Computed values

Calculations on NaVCl3 (space group Pnma) with r2SCAN+U yield a volume of 21.2 Å^3/atom.
With DFT (PBE), we obtain for CaCePt2 (space group Fm-3m) a density of 10.70 g/cm³, a formation energy ΔEcp relative to the most competing phases of 36 meV/atom, an E_coh of 5.28 eV per atom and a N(EF) of 2.20 per eV per atom.
Calculations on NiFeO(PO4) (space group C2/c) with hybrid DFT (HSE06) yield a magnetic moment of 0.00 Bohr magnetons per atom.
With DFT (r2SCAN), we obtain for ScZrBi (space group I4/mmm) a magnetic moment of 0.00 Bohr magnetons per atom.
Experiment gives NbS2Cl2 (C2/m) a density of 3.45 g/cm³ (monoclinic, X-ray density). Calculations on NbS2Cl2 (space group C2/m) with r2SCAN+rVV10 yield a density of 3.50 g/cm³, a formation energy ΔEcp relative to the most competing phases of -52 meV/atom and an E_coh of 4.39 eV per atom.
With r2SCAN+U, we obtain for MgNiTi2O6 (space group R3) a volume of 10.2 Å^3/atom.
Calculations on MnFeCu2P2 (space group P4_222) with DFT (r2SCAN) yield a site magnetic moment (max.) of 3.37 μB, a μ0M of 0.00 T, an absolute DOS spin polarization at EF of 0.0 % and an energy of the lowest non-ferromagnetic order relative to the ferromagnetic state of -182 meV per magnetic atom.
With DFT (r2SCAN), we obtain for CsP3O8 (space group P1) a density of 3.03 g/cm³, a formation energy ΔEcp relative to the most competing phases of 10 meV/atom and an E_coh of 5.05 eV per atom.
With DFT (PBE), we obtain for GdCu3 (space group Cmcm) a site magnetic moment (max.) of 6.94 μB, a μ0M of 0.00 T, an absolute DOS spin polarization at EF of 0.0 % and an energy of the lowest non-ferromagnetic order relative to the ferromagnetic state of -4 meV per magnetic atom.
With r2SCAN+rVV10 fit to orders, Monte Carlo, we obtain for Co2PdS3 (space group P4_2/mmc) an antiferromagnetic ordering temperature T_N by total-energy mapping of 287 K.
Calculations on Ba2CePaO6 (space group C2/m) with DFT (r2SCAN) (remark: the magnetic order is undecided) yield a site magnetic moment (max.) of 0.93 μB, a μ0M of 0.07 T and an energy of the lowest non-ferromagnetic order relative to the ferromagnetic state of 0.0 meV per magnetic atom.
Calculations on Rb2PdS6 (space group P4_2/m) (gap: HSE06, wavelength: 589, thickness: 500) with r2SCAN+rVV10 with independent particles and HSE06's gap, at 589 nm yield a n at 589 nm (for ħω < direct Eg) of 2.60 and a birefringence Δn at 589 nm for a photon energy below the direct gap of 0.017.
Calculations on CoPO4 (space group P3_121) with DFT (r2SCAN) yield a density of 3.16 g/cm³ and an E_coh of 5.09 eV per atom.
Experimentally, NaBO2 (R-3c) has a formation enthalpy of -977 kJ/mol, or -2.531 eV/atom (298 K). With DFT (PBE), we obtain for NaBO2 (space group I-42d) a formation enthalpy of -2.15 eV per atom.
With DFT (r2SCAN), we obtain for Mn2VF6 (space group P4_2/mnm) a max. AM spin splitting of 0.04 eV, an average AM spin splitting of 0.012 eV and an E(lowest non-altermagnetic order) − E(lowest altermagnetic order) of 5.8 meV per magnetic atom.
Calculations on Cs5GdO4 (space group R3) with DFT (PBE) yield a site magnetic moment (max.) of 6.74 μB, a μ0M of 0.25 T and an energy of the lowest non-ferromagnetic order relative to the ferromagnetic state of 0.0 meV per magnetic atom.
Calculations on LiCuFeF6 (space group Pc) with r2SCAN+U yield a formation enthalpy of -2.49 eV per atom.
With DFT (r2SCAN), we obtain for Li4CrN3 (space group Cmce) a magnetic moment of 0.00 Bohr magnetons per atom.
In experiments on CuGaS2 (I-42d), the volume is 18.72 Å³/atom (diffraction). Calculations on chalcopyrite CuGaS2 with DFT (r2SCAN) yield a volume of 18.6 Å^3/atom.
With DFT (PBE), we obtain for LuMnO3 (space group Pnma) a density of 8.26 g/cm³, a formation energy ΔEcp relative to the most competing phases of 47 meV/atom and an E_coh of 6.08 eV per atom.
Calculations on Sr3CdPb2 (space group P-3m1) with DFT (PBE) yield a magnetic moment of 0.00 Bohr magnetons per atom.
With DFT (r2SCAN), we obtain for RbNi2AsP (space group P4/nmm) a density of 5.00 g/cm³, an E_coh of 3.76 eV per atom and a N(EF) of 0.477 per eV per atom.
With DFT (r2SCAN), we obtain for CaZr(BO3)2 (space group P6_3/m) a volume of 11.5 Å^3/atom.
Calculations on UCuPN (space group P4/nmm) (pH: 7) with a Pourbaix diagram (r2SCAN, with tabulated energies of ions and oxides) yield a thermodynamic driving force for aqueous decomposition at pH 7 and a potential of 0 V of 1.26 eV per atom, a fraction of non-O, non-H atoms dissolved or released as gas at pH 7 and 0 V of 50 % and a volume ratio of oxygen-containing solid products to the parent phase at pH 7 and 0 V of 0.7.
Calculations on Sr3PbS4 (space group Pm-3m) with DFT (PBE) yield a formation enthalpy of -1.77 eV per atom.
Calculations on aragonite-type AmBO3 with r2SCAN+rVV10 yield a site magnetic moment (max.) of 5.51 μB, a μ0M of 0.00 T and an energy of the lowest non-ferromagnetic order relative to the ferromagnetic state of -3 meV per magnetic atom.
Calculations on BeAuF4 (space group I4/mcm) with r2SCAN+rVV10 yield a volume of 13.8 Å^3/atom.
With DFT (r2SCAN), we obtain for La3NbSn5 (space group P6_3/mcm) a magnetic moment of 0.00 Bohr magnetons per atom.
With DFT (r2SCAN), we obtain for Li2Mn4CdP4 (space group Pm) a volume of 18.3 Å^3/atom.
Calculations on VO2 (space group P21/c) (transition: Curie) with r2SCAN+U fit to orders, mean field yield a mean-field Curie temperature from energy mapping of 181 K.
With DFT (r2SCAN), we obtain for alpha-GdB3O6 (remark: the magnetic order is undecided) a magnetic moment of 0.70 Bohr magnetons per atom.
Calculations on Sc3V2F15 (space group Pm) with r2SCAN+U yield a site magnetic moment (max.) of 1.54 μB, a μ0M of 0.00 T and an energy of the lowest non-ferromagnetic order relative to the ferromagnetic state of -8.1 meV per magnetic atom.